Formula	Symmetry	Case	Functional	Remark	Result	experiment
Au2Pd	No. 139	-	MACE-MPA-0 (machine-learned potential)	-	E_form -0.06 eV/atom	-
Ta2Ti2CN3	No. 156	lattice parameters set to Ta2W2CN3 values	HSE	-	near-Fermi-level density of states (DOS, window half-width ≈ 0.2 eV) 0.210 states/eV per atom; near-E_F spin polarization 55.77 %; highest spin moment of any atom 0.621 Bohr magnetons	-
SnSi9	No. 44	-	PET-OMAD-S (machine-learned potential)	without LO-TO splitting	highest optical phonon frequency at Γ 492 cm^-1	-
NbWRuC3	No. 8	-	r2SCAN+SOC	-	near-Fermi-level density of states (DOS, window half-width ≈ 0.2 eV) 0.284 states/eV per atom	-
rock-salt CaTe	Fm-3m	-	DD-PBE0	-	calculated energy band gap 2.52 eV	optical gap 4.1 eV
Cu3O	No. 162	P = 12 GPa	SevenNet-l3i5 (machine-learned potential)	doubtful: it relaxed to a cell whose proportions differ from the given one's by over 8%; without LO-TO splitting	highest optical phonon frequency at Γ 441 cm^-1	-
Ni3PtSi8	No. 221	-	r²SCAN	-	polycrystalline longitudinal sound velocity 6.122 km s⁻¹; polycrystalline shear wave velocity 2.810 km s⁻¹; elastic Debye temperature θ_D 393.2 K	-
Hf3NbRu2	No. 119	-	HISS	doubtful	mixing enthalpy with respect to P4/mmm Hf2Ru and P4/mmm Nb2Ru 11.75 meV atom⁻¹	-
TiSnO4	No. 119	-	MACE-MPA-0 (machine-learned potential)	-	V/N 13.0 Å³/atom	-
Ni3FeAl4	No. 123	-	HSE	without LO-TO splitting	highest optical phonon frequency at Γ 402 cm^-1	-
KSrRhH6	No. 216	+3% equibiaxial strain in (110), other strain components zero	HSE	-	calculated lowest direct band-gap energy E_dir 4.432 eV	-
Ir2CuGa	Fm-3m	-	PET-OMat-S (machine-learned potential)	-	incompressibility 227 GPa	-